Computed values

Compound  Symmetry  Theory  Volume per atom [Å3/atom]  expt.
BF3Mg3O3  No. 176  r²SCAN+rVV10  10.3  volume = 10.41 Å³/atom (diffraction)